Simulation summary

1. Sr₄IrO₆ [R3̄c], Se_O, 1 out of 24: r2SCAN lattice parameter a 9.884 Å, length of lattice vector c 12.03 Å, average distance from the dopant site to its nearest neighbor 2.464 Å, relative change in mean atomic volume 3.766 %
2. Cu₆InO₈ [Fm3̄m], C_O, doped with 3.12% carbon: r2SCAN lattice parameter a 9.138 Å, average distance from the impurity site to the 3 nearest atoms 1.876 Å, relative change in mean atomic volume 0.265 %
3. Ru5Pt [P-62m], Cu substituting for Ru (next to 3 Pt and 9 Ru), 1 in 30: r2SCAN lattice parameter a 4.705 Å, length of lattice vector c 4.299 Å, average distance from the impurity site to the 12 nearest atoms 2.692 Å, relative change in mean atomic volume -0.183 %
4. triclinic BiTaO₄, Gd_Ta (site 1 of 2), 1 out of 4: PBEsol lattice parameter a 5.425 Å, lattice parameter b 7.983 Å, length of lattice vector c 7.683 Å, average distance from the impurity site to the 6 nearest atoms 2.267 Å, relative change in mean atomic volume 1.920 %
5. La₅Pt₂ [C2/c]: r2SCAN lattice parameter a 17.58 Å, lattice parameter b 6.884 Å, length of lattice vector c 7.331 Å, crystal density 8.175 g/cm3, ⟨dNN⟩ 2.963 Å, ∠(a, c) of the conventional cell 96.65 °
6. Ga₂Ti₂O₇ [P2₁/c], Al_Ga, 1 out of 8: HSE06 lattice parameter a 5.205 Å, lattice parameter b 9.862 Å, length of lattice vector c 5.487 Å, average distance from the impurity site to the 5 nearest atoms 1.868 Å, relative change in mean atomic volume -0.675 %
7. Pu₂Ir₃Rh₃B₄ [P6/mmm]: PBEsol lattice parameter a 5.586 Å, length of lattice vector c 11.56 Å
8. ScTiCo₂ [P4/mmm], Nb_Sc, 1 out of 8: PBEsol lattice parameter a 2.981 Å, length of lattice vector c 6.127 Å, average distance from the impurity site to the 14 nearest atoms 2.793 Å, relative change in mean atomic volume -0.399 %
9. Sn₆Ge₅Si₅ [P3m1], Al_Ge (site 1 of 5), 1 out of 15: r2SCAN lattice parameter a 4.185 Å, length of lattice vector c 27.72 Å, average distance from the impurity site to the 4 nearest atoms 2.569 Å, relative change in mean atomic volume 0.099 %
10. La₆PS₅ [C2/m]: r2SCAN lattice parameter a 7.244 Å, lattice parameter b 12.56 Å, length of lattice vector c 7.239 Å, crystal density 5.483 g/cm3, ⟨dNN⟩ 2.941 Å, mean P–neighbor distance (6 nearest neighbors) 2.930 Å
11. w-BN, As_B, 1 out of 36: r2SCAN lattice parameter a 2.564 Å, length of lattice vector c 4.280 Å, average distance from the impurity site to the 4 nearest atoms 1.910 Å, relative change in mean atomic volume 3.352 %
12. Ga₃Al₃N₅P [Pm]: r2SCAN lattice parameter a 5.622 Å, lattice parameter b 3.258 Å, length of lattice vector c 8.004 Å
13. MoP [I41md]: r2SCAN lattice parameter a 3.211 Å, length of lattice vector c 11.21 Å, crystal density 7.293 g/cm3, ⟨dNN⟩ 2.450 Å, minimum nearest-neighbour distance 2.450 Å [observed: MoP (hexagonal, P-6m2): density 7.34 g/cm³ (298 K)]
14. RbKPtTe₂ [Imm2], Cs_Rb, 1 out of 8: HSE06 lattice parameter a 4.007 Å, lattice parameter b 8.111 Å, length of lattice vector c 10.65 Å, average distance from the impurity site to the 17 nearest atoms 4.125 Å, relative change in mean atomic volume 0.726 %
15. S [P3₂21]: r2SCAN+D3(BJ) lattice parameter a 7.558 Å, length of lattice vector c 4.366 Å
16. RbO3I [R3m]: r2SCAN lattice parameter a 6.389 Å, length of lattice vector c 7.874 Å [observed: a = 6.413 Å]